First-principles data

Ag2CdSiTe4 [No. 121] was studied in hybrid DFT (HSE06), where its calculated band gap Eg equals 1.1 eV.
Within DFT (r2SCAN), Mo24InSi7 [Im-3] is found to have a calculated band gap Eg of 0.0 eV.
CuSn2Sb3 [No. 119] was studied in r2SCAN+rVV10, where its calculated band gap Eg equals 0.0 eV.
Lu6ZnIn5O18 [Cm] was studied in r2SCANh, where its calculated band gap Eg equals 0.8 eV.
Within hybrid DFT (HSE06), Ba4Au7SbF32 [P1] is found to have a calculated band gap Eg of 3.8 eV.
Within r2SCAN+rVV10, double perovskite Ca2MgTeO6 is found to have a calculated band gap Eg of 4.2 eV.
Within r2SCANh, AgCuHgSnSe4 [I-4] is found to have a calculated band gap Eg of 0.2 eV.
MgBeSe2 [No. 33] was studied in hybrid DFT (HSE06), where its calculated band gap Eg equals 4.1 eV.
Within hybrid DFT (HSE06), Zn2OS [I-42d] is found to have a calculated band gap Eg of 2.6 eV. In the lab, ZnO0.5S0.5 (alloy) shows a band gap of 2.6 eV (films by pulsed laser deposition and ALD).
Within QSGW, Mg2CdZnSe4 [No. 121] is found to have a calculated band gap Eg of 3.9 eV.
Pb3CdNb2O9 [No. 8] was studied in DD-r2SCANH with spin-orbit coupling, where its calculated band gap Eg equals 4.2 eV.
Sr2Ge3 [No. 63] was studied in DFT (r2SCAN), where its calculated band gap Eg equals 0.0 eV.
WBe8Ge4Si3P16 [No. 82] was studied in hybrid DFT (HSE06), where its calculated band gap Eg equals 0.6 eV.
Ag2HgSiO4 [No. 31] was studied in hybrid DFT (HSE06), where its calculated band gap Eg equals 1.3 eV.
Li2SrSnO4 [No. 121] was studied in DFT (r2SCAN), where its calculated band gap Eg equals 3.5 eV.
Within hybrid DFT (HSE06), Hf2ZrN4 [Cmcm] is found to have a calculated band gap Eg of 0.7 eV.
Within HSEsol, BaMg12Cd3Te16 [No. 217] is found to have a calculated band gap Eg of 2.8 eV.
NaPd6Zn2 [No. 136] was studied in DFT (r2SCAN), where its calculated band gap Eg equals 0.0 eV.
Within r2SCAN0, Sr7CdSn8F48 [No. 225] is found to have a calculated band gap Eg of 9.2 eV.
In3GaO6 [No. 148] was studied in hybrid DFT (HSE06), where its calculated band gap Eg equals 3.0 eV.
Within G0W0 with spin-orbit coupling, CdZn4Se5 [No. 119] is found to have a calculated band gap Eg of 2.3 eV. Experimentally, Cd0.2Zn0.8Se (alloy, zincblende, F-43m) has a band gap of 2.37 eV (film, 300 K, spectroscopic ellipsometry).
CuNbO3F [No. 2] was studied in hybrid DFT (HSE06), where its calculated band gap Eg equals 4.0 eV.
Gd4C2Cl5 [No. 71] was studied in hybrid DFT (HSE06), where its calculated band gap Eg equals 0.0 eV.
Ti4C3N [No. 217] (spin-paired calculation) was studied in DFT (r2SCAN), where its calculated band gap Eg equals 0.0 eV.